Task: estimate the DFT (r2SCAN) result for ordered Hf0.5Ti0.5Rh (#139).
Answer: magnetic moment 0.00 μB per atom

Q: What does the study of doping limits (r2SCAN+rVV10, against HSE06's band edges) give for Li2In2GeSe6 (Cc)?
A: The n-type doping limit below the conduction-band bottom is 0.20 eV.

Q: What does evGW0 give for TlInS2 (P212121)?
A: The calculated band gap is 2.91 eV.
Experiment gives TlInS2 (layered, C2/c) a band gap of 2.28 eV (fundamental absorption edge).

Task: estimate the DFT (r2SCAN) result for the (201) surface of CaB2C2 (P4/mbm).
Answer: work function 4.02 eV